First-principles data

Formula, Symmetry, System, Functional, Result, observed
Mg3VRh4, #166, "Fe atom occupying a Rh lattice site (Fe_Rh) (next to 7 Mg, 6 Rh and 1 V), 1 in 16", r²SCAN, lattice constant a 4.341 Å; lattice constant c 20.96 Å; mean distance from the doped site to its 14 nearest neighbours 2.843 Å; change in volume per atom -0.300 %, -
Ba2In5Al3, #21, "Ga atom occupying an Al lattice site (Ga_Al) (5-fold site), 1 in 9", r²SCAN, lattice constant a 6.836 Å; lattice constant b 6.848 Å; lattice constant c 11.75 Å; mean distance from the doped site to its 5 nearest neighbours 2.772 Å; change in volume per atom -0.248 %, -
KNp2Se6, Immm, "Ba substituting for K, 1 in 4", GGA-PBEsol, lattice constant a 4.006 Å; lattice constant b 5.433 Å; lattice constant c 21.16 Å; mean distance from the doped site to its 8 nearest neighbours 3.290 Å; change in volume per atom -0.715 %, -
Cr4GeSe8, R-3m, "Mn substituting for Cr (site 2 of 2), 1 in 8", r²SCAN, lattice constant a 7.196 Å; lattice constant c 19.22 Å; mean distance from the doped site to its 6 nearest neighbours 2.499 Å; change in volume per atom 0.507 %, -
alpha-MoO3, -, "vanadium atom occupying a Mo lattice site, 12.5% V", rVV10, lattice constant a 14.25 Å; lattice constant b 3.710 Å; lattice constant c 3.881 Å; mean distance from the doped site to its 4 nearest neighbours 1.805 Å; change in volume per atom -0.734 %, -
Mn2Fe5Ni7, #123, "Ag atom occupying a Ni lattice site (Ag_Ni) (site 2 of 4), 14.3% Ag", GGA-PBEsol, lattice constant a 2.490 Å; lattice constant c 25.30 Å; mean distance from the doped site to its 12 nearest neighbours 2.685 Å; change in volume per atom 4.917 %, -
SnGe3Si, #8, -, r²SCAN, lattice constant a 13.59 Å; lattice constant b 4.104 Å; lattice constant c 10.05 Å, -
Pb3CdS4, #44, -, r2SCAN+rVV10, lattice constant a 3.998 Å; lattice constant b 8.321 Å; lattice constant c 11.95 Å, -
wolframite-type GaTaO4, P2/c, -, r²SCAN, lattice constant a 4.594 Å; lattice constant b 5.575 Å; lattice constant c 4.966 Å; β of the conventional cell 90.53 °, "a = 4.593, b = 5.569, c = 4.965 Å (298 K, synchrotron powder XRD, on the paper's own axes)"
GdCuO3, #167, "Zn atom occupying a Cu lattice site (Zn_Cu), 1 in 8", GGA-PBEsol, lattice constant a 5.450 Å; lattice constant c 12.57 Å; mean distance from the doped site to its 6 nearest neighbours 2.007 Å; change in volume per atom 0.910 %, -
LaCu4Ga6, #187, -, r²SCAN, lattice constant a 7.058 Å; lattice constant c 4.077 Å, -
Ti2Sn6S2AsSe13, #8, -, rVV10, lattice constant a 13.74 Å; lattice constant b 7.731 Å; lattice constant c 13.47 Å, -
YPt3P, #6, "S atom occupying a P lattice site (S_P), 1 in 6", r²SCAN, lattice constant a 3.976 Å; lattice constant b 3.981 Å; lattice constant c 5.493 Å; mean distance from the doped site to its 5 nearest neighbours 2.425 Å; change in volume per atom 0.234 %, -
RbCl2F, #8, "O atom occupying a F lattice site (O_F), 1 in 9", GGA-PBEsol, lattice constant a 8.363 Å; lattice constant b 4.642 Å; lattice constant c 6.585 Å; mean distance from the doped site to its nearest neighbour 1.616 Å; change in volume per atom -0.297 %, -
Ga3AlAs4, #115, -, r²SCAN, lattice constant a 4.013 Å; lattice constant c 11.31 Å, -
Ba5Bi2OTe, #123, "P atom occupying a Te lattice site (P_Te), 1 in 4", r²SCAN, lattice constant a 5.210 Å; lattice constant c 13.03 Å; mean distance from the doped site to its 6 nearest neighbours 3.352 Å; change in volume per atom -0.832 %, -